Calculated properties

formula  space group  system  functional  enthalpy of formation [eV/atom]  experiment
LiSb2Te4  R-3m, No. 166  -  r²SCAN+D4  -0.32  -
ZrCo2  Fd-3m, No. 227  -  GGA-PBEsol  -0.37  formation enthalpy = -107 kJ/mol (298 K, direct synthesis calorimetry)
Pr2CuS  Pnma  no spin  r²SCAN  -1.21  -
spinel CdGa2O4  Fd-3m  -  r²SCAN  -1.86  formation enthalpy = -324.1 kcal/mol, or -2.008 eV/atom (298 K)
Sr2MnSbO6  I4/m, No. 87  -  HSE  -2.28  -
Pt4Ag  R-3m, No. 166  -  r²SCAN  -0.01  -
AcAlO3  Pm-3m, No. 221  -  HSE  -3.41  -
BaSn2P2  R-3m, No. 166  -  r²SCAN+rVV10  -0.53  -
Ge3TeSe2  P3m1  -  rev-vdW-DF2  -0.20  -
Zn2Zr3O8  P4332  -  HSE  -2.90  -
double perovskite Ca2FeTaO6  -  -  r²SCAN+U  -3.02  -
CuSn4S8  F-43m, No. 216  -  r²SCAN  -0.46  -
Sc7In8HfSe16  C2/m, No. 12  -  HSEsol  -1.29  -
CaMg7Hg8O16  C2/m, No. 12  -  GGA-PBEsol  -1.60  -
Ce2Pd2Pb  P4/mbm  -  r²SCAN  -0.84  -
kuramite Cu3SnS4  -  -  HSE06+D3  -0.37  -
V3Co  Fm-3m, No. 225  -  r²SCAN  -0.07  -
Ra12CaAu7  R-3, No. 148  -  r²SCAN  -0.52  -
NiZnGa4  I4/mcm, No. 140  -  r²SCAN  -0.15  -
Sc2NbN  Immm  -  r²SCAN  -0.90  -
Y4HfN5  C2/m, No. 12  -  r²SCAN  -1.98  -
BiGeTe3  P-31m  -  r²SCAN+rVV10  -0.19  -
Ni4PdPt3  P4/mmm, No. 123  -  r²SCAN  -0.09  -
monopotassium arsenate  Fdd2, No. 43  -  r²SCAN+rVV10  -1.51  KH2AsO4 (I-42d): formation enthalpy = -271.2 kcal/mol (298 K)
Mg2Cd2TeSe3  C2, No. 5  -  HSEsol  -0.99  -
HoSBr  Pmmn  -  optB86b-vdW  -2.07  -
rhombohedral germanium monoselenide  -  -  r²SCAN+rVV10  -0.19  GeSe (Pnma): formation enthalpy = -50.3 kJ/mol (298.15 K, fluorine combustion calorimetry)
FeZr24W7N48  Cm, No. 8  -  r²SCAN  -1.38  -
BiInS2  R-3m, No. 166  -  r²SCAN  -0.40  -
RhCuBe2  P4/mmm, No. 123  -  r²SCAN  -0.46  -
NbMo2O8  C2/m, No. 12  -  r²SCAN+rVV10  -2.29  -
mullite-type Bi2Al4O9  -  -  r²SCAN  -2.66  -